Calculated properties

Q: What does DFT (r2SCAN) give for SrMgIn3 [I-4m2]?
A: The root-mean-square Fermi velocity is 9.29 10⁵ m/s.

Q: What does r2SCAN, with independent particles give for Gd2Co7-type Pr2Ni7?
A: The film's extinction coefficient k at 193 nm is 1.98, the film's refractive index n at 193 nm is 1.09 and the thickness for an optical density of 3 at 193 nm is 57 nm.

Task: estimate the hybrid DFT (HSE06) result for Sr2Cu2ThSe5 [C2/m].
Answer: computed least direct gap 1.47 eV

Task: estimate the r2SCAN+U result for KNdMnWO6 [P21].
Answer: shear modulus 59 GPa and Young's modulus 153 GPa

Task: estimate the r2SCAN+U+rVV10 result for delafossite cuprous ferrite.
Answer: bulk modulus 163 GPa
In the lab, CuFeO2 (R-3m) shows a bulk modulus of 156 GPa (delafossite, powder, 3rd-order Birch-Murnaghan fit, high-pressure XRD).

Task: estimate the DFT (PBEsol) result for SmNiTl [P-62m].
Answer: energy of formation -0.4 eV/atom

Task: estimate the DFT (r2SCAN) result for SrLaCuSi3 [Fmmm].
Answer: density 4.73 g/cm³, energy above competing phases 10 meV/atom, cohesive energy 4.61 eV/atom and states at Fermi level 0.44 per eV per atom

Task: estimate the DFT (r2SCAN) result for Tm5Al2O2 (0 0 1) [Imma].
Answer: surface energy 1.1 J/m2

Task: estimate the hybrid DFT (HSE06) result for ZnInAsTe [Pmm2].
Answer: net moment 0.0 μB/atom

Task: estimate the DFT (r2SCAN) result for CaGeF6 [R-3].
Answer: volume 14 Å³/atom

Task: estimate the DFT (r2SCAN) result for Hf3OsCu2 (10-12) [P-3m1].
Answer: work function 4.1 eV

Q: What does DFT (r2SCAN) give for ZrSnO4 [Cmmm] (temperature: 300, carriers: electrons, doping: 19)?
A: The ratio of the best axis's peak power factor with electrons at 300 K by AMSET to the worst axis's at that doping is 1.3, the peak figure of merit with electrons at 300 K for an assumed lattice is 0.12, the electrons' deformation potential is 5.0 eV, the electronic permittivity, as AMSET was given it is 4.3, the static permittivity, as AMSET was given it is 18.4 and the polar phonon's effective energy is 73 meV.

Q: What does AMSET without the carriers' screening of phonons (r2SCAN's bands fitted to HSE06's, with spin-orbit coupling) give for ZnGaPS [R3m] (temperature: 600, bands: hse06, carriers: electrons, doping: 19)?
A: The mobility of electrons at 600 K by AMSET is 60 cm²/(V s), the mobility of electrons at 600 K by AMSET along the second-best axis is 51 cm²/(V s), the share of polar phonons in the pure crystal's scattering of electrons at 600 K is 94 %, the rate at which polar phonons scatter electrons in the pure crystal at 600 K is 69.0 per ps, the mobility with 10¹⁹ electrons per cm³ at 600 K by AMSET is 45 cm²/(V s) and the conductivity with 10¹⁹ electrons per cm³ at 600 K by AMSET is 72 S/cm.

Task: estimate the hybrid DFT (HSE06) result for ZnBe3Te4 [R3m].
Answer: computed least direct gap 3.27 eV

Q: What does r2SCAN+rVV10, at 300 K with vibrations give for Ti2Ge [P-62m]?
A: The volume at 300 K with vibrations by r2SCAN is 16.26 Å³ per atom.

Q: What does r2SCAN+rVV10 give for CuGa3As2Te2 [P-4m2]?
A: The lattice thermal conductivity along a at 300 K by the Boltzmann equation in r2SCAN is 15.56 W/(m K), the lattice thermal conductivity along b at 300 K by the Boltzmann equation in r2SCAN is 15.56 W/(m K), the lattice thermal conductivity along c at 300 K by the Boltzmann equation in r2SCAN is 9.76 W/(m K), the free path beyond which half of the heat is carried at 300 K by the Boltzmann equation in r2SCAN is 97.9 nm, the mean lattice thermal conductivity with one isotope of each element at 300 K by the Boltzmann equation in r2SCAN is 13.99 W/(m K) and the share of the heat-carrying phonons' scattering that is by four-phonon collisions in r2SCAN with dispersion forces at 300 K is 13.1 %.

Q: What does PBEsol+DMFT at 600 K with no U on the anions, paramagnetic, at long wavelengths give for A-site-ordered perovskite YMn3Al4O12?
A: The long-wave refractive index by DMFT is 2.162.

Task: estimate the r2SCAN+rVV10 result for CdIn2SnAs4 [I-42m].
Answer: density 5.63 g/cm³, energy above competing phases 1 meV/atom, cohesive energy 3.06 eV/atom and states at Fermi level 0.00 per eV per atom

Q: What does DFT (r2SCAN) give for the (1 0 -1) facet of barium disulfide (BaS2) [C2/c]?
A: The surface energy is 0.3 J/m2.

Task: estimate the r2SCAN+rVV10 result for BiTa7O19 [P-6c2].
Answer: shear modulus 50 GPa and Young's modulus 138 GPa

Q: What does r2SCAN's bands fitted to HSE06's (with spin-orbit coupling) give for BaP2 [P21/c]?
A: The band gap of the bands used, in HSE06 with spin-orbit coupling is 1.12 eV.

Q: What does r2SCAN+rVV10 give for Cu2ZnSnTe3S [Cm]?
A: The computed band gap is 0.0 eV.

Task: estimate the r2SCAN+rVV10 result for TiGaGe [Cmcm].
Answer: volume 16 Å³/atom

Task: estimate the DFT (r2SCAN) result for HgS [P63mc].
Answer: volume 26 Å³/atom
Experiment gives HgS (F-43m) a volume of 25.05 Å³/atom (diffraction).

Q: What does hybrid DFT (HSE06) give for M-fergusonite lutetium niobate?
A: The static permittivity is 20.
As measured, it has a static permittivity of 17.4 (ceramic, microwave frequency (GHz)).

Q: What does Boltzmann equation in the hybrid HSE06 give for Mg4V2O9 [P-3c1]?
A: The share of the lattice thermal conductivity that is tunnelling between modes at 300 K by the Boltzmann equation in HSE06 is 19.05 %, the ratio of the best direction's lattice thermal conductivity to the worst's at 300 K by the Boltzmann equation in HSE06 is 1.19, the lattice thermal conductivity in its worst direction at 300 K by the Boltzmann equation in HSE06 is 4.56 W/(m K), the mean width of the phonons, as a share of their frequency, in HSE06 at 300 K is 2.9 % and the mean lattice thermal conductivity in HSE06 at 300 K is 4.85 W/(m K).

Task: estimate the r2SCAN, with independent particles result for LaIn5 [P4/mmm].
Answer: film's extinction coefficient k at 248 nm 2.48 and film's refractive index n at 248 nm 0.87

Q: What does linear response in r2SCAN give for LaTc2Ge2 [C2/m]?
A: The electron-phonon coupling λ in r2SCAN is 0.45.

Task: estimate the DFT (r2SCAN) result for Ti2Nb8Mo [C2/m].
Answer: volume 18 Å³/atom

Task: estimate the DFT (r2SCAN) result for InSiSe3 [R-3].
Answer: electronic permittivity 7.64

Q: What does hybrid DFT (HSE06) give for CaVO2 [I41/amd]?
A: The computed least direct gap is 3.52 eV.

Task: estimate the DFT (r2SCAN) result for MnRh4In3 [Im-3m].
Answer: computed band gap 0.0 eV